Simulation summary

* Cr1 Re2 (P3̄m1), +2.4% biaxial strain in the (10-10) plane: PBEsol volume per atom 14 Å^3/atom
* CsCl-type RbI, -1% biaxial strain in the (001) plane: RPBE volume per atom 50 Å^3/atom; vs observed: unstrained RbI (Fm-3m): volume = 49.21 Å³/atom (diffraction)
* ordered Ge₀.₁₂₅Si₀.₈₇₅ (R3m), +0.8% biaxial strain in the (0001) plane: PBEsol volume per atom 21 Å^3/atom
* Ag1 Cu3 Pt1 (R3m): PET-OMAD-S (machine-learned potential) volume per atom 13 Å^3/atom
* BiScO3 (I4/mcm): MACE-MPA-0 (machine-learned potential) volume per atom 13 Å^3/atom; vs observed: BiScO3 (C2): volume = 13.73 Å³/atom (diffraction)
* kesterite-type Cu₂ZnSnSe₄: PBEsol volume per atom 23 Å^3/atom; vs observed: Cu2ZnSnSe4 (I-42m): volume = 22.93 Å³/atom (diffraction)
* ordered Ta₀.₅Nb₀.₅Co₂ (P3̄m1), +2% biaxial strain in the (0001) plane: MACE-MPA-0 (machine-learned potential) volume per atom 13 Å^3/atom
* zinc-blende GaN (F-43m), at 3 GPa: PET-MAD-S 1.6 (machine-learned potential) volume per atom 11 Å^3/atom; vs observed: GaN (P63mc) at ambient pressure: volume = 11.52 Å³/atom (diffraction)
* Be3 Co1 O4 (I4̄2m): r2SCAN+rVV10 volume per atom 8 Å^3/atom
* Ge1 Ni3 Pd1 Si1 (Pmma): PBE volume per atom 13 Å^3/atom
* rhombohedral double perovskite Ba₂BiTaO₆, +2.4% biaxial strain in the (10-10) plane: PBEsol (remark: doubtful: the cells may differ in a second way, such as a distortion that only some of them made, so their differences needn't come from the stated change) volume per atom 16 Å^3/atom
* Ge2 Ta1 Zr1 (Pmm2): MS2 volume per atom 18 Å^3/atom
* Si6 Ta1 Ti1 V1 (P2): PET-OMat-S (machine-learned potential) volume per atom 14 Å^3/atom
* ordered Sn₀.₅Si₁.₅GeC (Pm), +0.8% biaxial strain in the (010) plane: PBEsol volume per atom 17 Å^3/atom
* Ag5 Ni1 Sn2 (Pmm2), +2.4% uniaxial strain along [001]: PET-OMat-S (machine-learned potential) volume per atom 18 Å^3/atom
* Rh1 Sc2 Si3 V1 (Pnma): PBE volume per atom 16 Å^3/atom